ScSnSe3 (space group P-31m) | HSE06 | calculated smallest direct band-gap energy E$_{g}$,dir 1.10 eV
SrTiN$_{2}$ (space group P4/nmm) | HSE06 | calculated smallest direct band-gap energy E$_{g}$,dir 1.96 eV; vs expt.: band gap 1.63 eV (polycrystal, optical absorption edge)
K4BaU3O12 (space group Fmm2) | HSE06 | calculated smallest direct band-gap energy E$_{g}$,dir 3.99 eV | calculated band gap including spin-orbit coupling 3.17 eV
Cd$_{2}$AuGaTe$_{4}$ (space group I$\bar{4}$) | HSE06 | calculated smallest direct band-gap energy E$_{g}$,dir 0.82 eV